DFT results

Calculations on Al4AsB4N7 in Pmm2, No. 25 with r2SCAN+D3(BJ) yield an atomic volume of 12.5 Å3/atom.
With r²SCAN, we obtain for GaIn3Se4 in I-42m, No. 121 (+1.5% uniaxial strain parallel to [001]) a lattice parameter a of 8.099 angstrom, a c of 6.690 angstrom, a density of 5.526 g/cm^3, an average nearest-neighbor distance of 2.692 angstrom, a minimum distance from Ga to its nearest neighbors of 2.445 angstrom and a largest Ga–ligand distance in the first coordination shell of 2.445 angstrom.
With Tersoff (force field), we obtain for wurtzite SiGe in P63mc (+2.4% biaxial strain in the (0001) plane) a ΔE vs. the undeformed cell of 14.72 meV/atom and an average in-plane stress (tensile positive) of 4.451 GPa.
Calculations on AlBN2 in P-4m2, No. 115 (ε_biax = -1.2% in the (001) plane) with GW (G₀W₀@PBEsol) yield a theoretical energy gap of 4.66 eV.
Calculations on CdO3Pb in Pm-3m, No. 221 with MACE-MPA-0 (machine-learned potential) yield a polycrystalline shear modulus in the Voigt-Reuss-Hill approximation of 30.69 GPa, an aggregate Young's modulus Y (VRH) of 83.27 GPa, a c11 of 205.8 GPa, a c12 of 42.35 GPa, a c44 of 13.66 GPa and a polycrystalline Poisson's ratio ν (Hill average) of 0.357.
As measured, unstrained PtSbY (F-43m) has a volume of 23.05 Å³/atom (diffraction). Calculations on PtSbY in F-43m, No. 216 (ε_biax = +1% in the (001) plane) with PET-OMat-S (machine-learned potential) yield an atomic volume of 24.4 Å3/atom.
With LAK, we obtain for GdN2Y in P4/mmm, No. 123 (remark: doubtful: it includes the strain energy of another functional's geometry) a formation energy of -1.76 eV/atom.
Calculations on MoReS8W2 in Pmm2, No. 25 (ε_biax = +1.5% in the (010) plane) with PBE yield a density of states within about 0.4 eV of the Fermi energy of 0.239 states/eV per atom.
Calculations on tetragonal NaNbO3 in P4/mbm (+2% biaxial strain in the (110) plane, other dimensions held) with PBEsol (remark: doubtful) yield a conduction-band effective mass of 0.39 mₑ.
Calculations on COTaW in P3m1, No. 156 with PBE yield a density of states within about 0.2 eV of the Fermi energy of 0.808 states/eV per atom and an avg. Fermi velocity v_F of 1.976 10⁵ m/s.
With LDA, we obtain for Pb3MgSnS5 in I4mm (+1% biaxial strain in the (100) plane) a ΔE vs. the undeformed cell of 1.638 meV/atom and an average in-plane stress (tensile positive) of 1.094 GPa.
In the lab, CaS (Fm-3m) shows a volume of 23.03 Å³/atom (diffraction). With r²SCAN, we obtain for rock-salt CaS in Fm-3m, No. 225 an atomic volume of 23.2 Å3/atom.
With LDA, we obtain for GaBS2 in P-6m2 (+1.2% biaxial strain in the (0001) plane) an atomic volume of 16.8 Å3/atom.
Calculations on Hf3O8Ti in I-42m, No. 121 with PW91 yield a hole eff. mass (directional harmonic avg.) of 1.664 mₑ.
With r2SCAN+rVV10, we obtain for Cl2MnS4Sc2 in I4/mmm, No. 139 (+0.75% shear, axes [110] and [001]) a magnetic moment per atom of 0.33 μ_B/atom.
With PBEsol, we obtain for ZrRuGe2Si2 in C2 (-1% uniaxial strain along [010]) a largest Zr–ligand distance in the first coordination shell of 2.799 angstrom and a mean lateral strain ε_lat of 0.310 %.
In experiments on unstrained As2Ge2Te5 (trigonal, P-3m1), a = 4.084, c = 17.01 Å and the density is 6.3 g/cm³ (X-ray density). Calculations on As2Ge2Te5 in P-3m1, No. 164 (ε_biax = -3% in the (0001) plane) with rev-vdW-DF2 yield a lattice parameter a of 4.029 angstrom, a c of 17.22 angstrom, a density of 6.402 g/cm^3, an average nearest-neighbor distance of 2.881 angstrom, a minimum distance from Te to its nearest neighbors of 2.826 angstrom and a largest Te–ligand distance in the first coordination shell of 3.006 angstrom.
Calculations on Sn2Si7C in P1 (-2.4% biaxial strain in the (001) plane) with r²SCAN yield an atomic volume of 19.4 Å3/atom.
As measured, HfO4Ti (orthorhombic, Pbcn) has an optical gap of 3.42 eV (film, as deposited, indirect allowed transition, XPS Hf:Ti 0.48:0.52, optical absorption). Calculations on HfO4Ti in P-4m2, No. 115 (using the HfZrO4 cell parameters) with PBE yield a theoretical energy gap of 2.01 eV.
With PBE+D3(BJ), we obtain for Au2I6LiSb in P4/m, No. 83 an atomic volume of 34.1 Å3/atom.
Measurements on unstrained CdS (F-43m) find a volume of 24.81 Å³/atom (diffraction). Calculations on CdS in P63mc (+1% biaxial strain in the (10-10) plane) with Stillinger-Weber (force field) yield an atomic volume of 25.2 Å3/atom.
With LDA, we obtain for zinc-blende CdTe an energy relative to the rock-salt phase of -14.01 meV/atom.
Calculations on HgMg2Te5Zn2 in Cm, No. 8 (R3m site ordering, fraction of unlike pairs = 0%) with PBE yield an atomic volume of 32.9 Å3/atom.
Calculations on AgCuMn2Sb2 in P-4m2, No. 115 (ε_biax = +0.75% in the (001) plane) with PBEsol yield an atomic volume of 17.7 Å3/atom.
With MACE-MPA-0+D3(BJ) (machine-learned potential), we obtain for AlInO3 in C2/m, No. 12 a frequency of the lowest Γ-point optical mode (negative values denote imaginary frequencies) of 74.40 cm-1.
Calculations on Al2GaLaO6 in R3, No. 146 with PBE yield a bulk modulus K of 173 GPa.
With PBE, we obtain for In2N5Sc3 in R-3m, No. 166 (at a pressure of 8 GPa) a conduction-band effective mass of 0.62 mₑ.
With PBEsol, we obtain for Pb8S3Se5 in Pm, No. 6 (ε_biax = -1.6% in the (001) plane) (remark: doubtful: the gap is so narrow that the bands may be inverted) a conduction-band effective mass of 0.21 mₑ.
With PBE, we obtain for HfS2 in P63mc, No. 186 a hole eff. mass (directional harmonic avg.) of 0.793 mₑ.
With r²SCAN, we obtain for In2GaYN4 in Pm an atomic volume of 15.0 Å3/atom.
Calculations on GaN5Sc3Y in R3m, No. 160 with LDA yield an atomic volume of 11.1 Å3/atom.
With GFN1-xTB (tight binding), we obtain for AsIn2P in P-4m2, No. 115 (ε_biax = +1.5% in the (001) plane) an atomic volume of 27.5 Å3/atom.